Computed values

- TiVCr2N4 in No. 10: r2SCAN meta-GGA near-EF spin polarization 25.85 %, max. atomic spin moment ms 2.744 Bohr magnetons
- ScSi2 in Cmcm: DFT (PBEsol) mean atomic volume 16.2 A^3/atom; vs expt.: ScSi2 (P6/mmm): volume = 14.97 Å³/atom (diffraction)
- Ga4B3P7 in No. 146: MVS average electron effective mass 0.32 mₑ
- In5AlSb3As3 in No. 156: MACE-MPA-0 (machine-learned potential) elastic stiffness c44 16.56 GPa, Poisson's ratio (Hill) 0.319, HV (empirical estimate) 2.895 GPa, isotropic aggregate VP 3.729 km s⁻¹, polycrystalline shear wave velocity 1.924 km s⁻¹, Debye temperature ΘD from the average sound velocity 202.4 K
- Zr2Hf2PtSe10 in No. 156, +1.5% [11-20] uniaxial strain: HSE06 hybrid DFT calculated direct band gap 1.368 eV
- Co3Ni2GeSi4 in No. 38: GAM E_form -0.80 eV per atom
- RuCo4Ni3 in No. 25: MGGAC net magnetization 1.28 Bohr magnetons per atom
- LaTaN2O in No. 69, under biaxial strain of +1% in the (100) plane: PET-OMAD-S (machine-learned potential) total energy per atom referenced to zero strain 3.600 meV atom⁻¹, average of the two in-plane principal stresses (tension taken as positive) 4.321 GPa
- BaCu2SiSe4 in No. 23, +1.6% [100] uniaxial strain: HSE06 hybrid DFT maximum first-shell bond length around barium 3.399 Å, mean ε_trans -0.735 %
- BaWO4 in No. 141: SevenNet-0 (machine-learned potential) elastic stiffness c11 92.90 GPa, elastic stiffness c12 14.57 GPa, elastic stiffness c13 34.60 GPa, elastic stiffness c33 113.3 GPa, elastic stiffness c44 14.34 GPa
- V4CrMn in No. 123: MN12-SX calculated energy band gap 0.00 eV
- La2PdCuO6 in No. 148, under biaxial strain of +1% in the (0001) plane: r2SCAN meta-GGA lattice constant a 5.708 Å, cell length c 13.09 Å, density 7.332 g/cc, mean nearest-neighbour (NN) spacing 2.095 Å, shortest Cu–X distance (X in the first shell) 2.012 Å, maximum first-shell bond length around copper 2.012 Å
- Co4AgNi in No. 187: HSEsol calculated energy band gap 0.00 eV
- Ti2Cl3Br3 in Amm2, +3% biaxial strain in the (010) plane: rSCAN photon energy at which the absorption coefficient reaches 10 μm⁻¹ 1.273 eV, reflectivity at 589 nm 13.02 %, real refractive index (589 nm) 2.072, extinction coefficient k at 589 nm 0.303, real refractive index (193 nm) 1.472, extinction coefficient k at 193 nm 0.994
- VHfS4 in No. 82, ferromagnetic: RPA@PBEsol (remark: doubtful: it includes the strain energy of another functional's geometry) E_form -1.00 eV per atom
- C5H12N2S in P21/c, at 0.5 GPa: r²SCAN+D4 (remark: doubtful) average electron effective mass 3.15 mₑ
- Sc3Ru2Ga in P4/mmm, -2% biaxial strain in the (001) plane: r2SCAN meta-GGA lattice constant a 3.194 Å, cell length c 9.872 Å, density 6.707 g/cc, mean nearest-neighbour (NN) spacing 2.751 Å, shortest Sc–X distance (X in the first shell) 2.705 Å, maximum first-shell bond length around scandium 3.634 Å
- Sc6C in No. 162: DFT (PBEsol) bulk modulus B 60 GPa
- C6H4ClNO in No. 4, at 1 GPa: r²SCAN+D3(BJ) (remark: doubtful) average electron effective mass 5.24 mₑ
- Cs4SrCaMg2Bi4 in No. 1: r2SCAN meta-GGA E_form -0.76 eV per atom
- RbKH2S2O6 in P1, +3% uniaxial strain along [001]: r2SCAN meta-GGA mean atomic volume 14.4 A^3/atom
- Cd4SeSTe2 in No. 39: HSE06 hybrid DFT mean atomic volume 31.0 A^3/atom
- Cu6Fe2ZrS8 in No. 115: MACE-MPA-0 (machine-learned potential) (remark: not the ground state) E_form -0.47 eV per atom
- Al2SbAsS6Se2 in P1: TASK (remark: doubtful) hole effective mass mh* harmonically averaged over directions 1.838 mₑ
- Mg4La4N4SO3 in No. 8, under biaxial strain of +4.5% in the (001) plane: HSE06 hybrid DFT mean atomic volume 17.9 A^3/atom
- Zn2TiO4 in No. 95, under biaxial strain of +1.5% in the (001) plane: HSE06 hybrid DFT calculated direct band gap 4.287 eV, total energy per atom referenced to zero strain 2.559 meV atom⁻¹, average of the two in-plane principal stresses (tension taken as positive) 2.977 GPa; vs expt.: unstrained Zn2TiO4 (cubic inverse spinel, Fd-3m): optical gap = 3.56 eV (direct Tauc plot, phase assigned within multiphase powder, diffuse reflectance Tauc plot)
- ScFe2Ga4 in I4/mmm: DFT (PBEsol) elastic stiffness c13 56.52 GPa, elastic stiffness c33 268.5 GPa, elastic stiffness c44 47.69 GPa, max. atomic spin moment ms 1.756 Bohr magnetons, MAE per atom (> 0 for easy axis) -0.084 meV atom⁻¹, MAE density (easy axis if positive) -0.957 MJ/m³
- rock salt GeS in No. 225: PET-OMat-S (machine-learned potential) mean atomic volume 20.1 A^3/atom; vs expt.: GeS (Pnma): volume = 20.54 Å³/atom (diffraction)
- Nb2ZrGeO8 in No. 121: DFT-LDA density of electronic states g(E) within roughly 0.4 eV on either side of the Fermi level 0.486 states/eV per atom
- PtVGeSi in No. 99: PET-OMat-S (machine-learned potential) elastic stiffness c44 79.29 GPa, Poisson's ratio (Hill) 0.376, isotropic aggregate VP 4.628 km s⁻¹, polycrystalline shear wave velocity 2.066 km s⁻¹, Debye temperature ΘD from the average sound velocity 283.0 K
- NiPdIn2 in No. 25, under biaxial strain of +1% in the (001) plane: HSE06 hybrid DFT mean atomic volume 16.5 A^3/atom
- HfN in P-62m, -1.5% biaxial strain in the (0001) plane: r2SCAN meta-GGA mean atomic volume 12.3 A^3/atom; vs expt.: unstrained HfN (Fm-3m): volume = 11.53 Å³/atom (diffraction)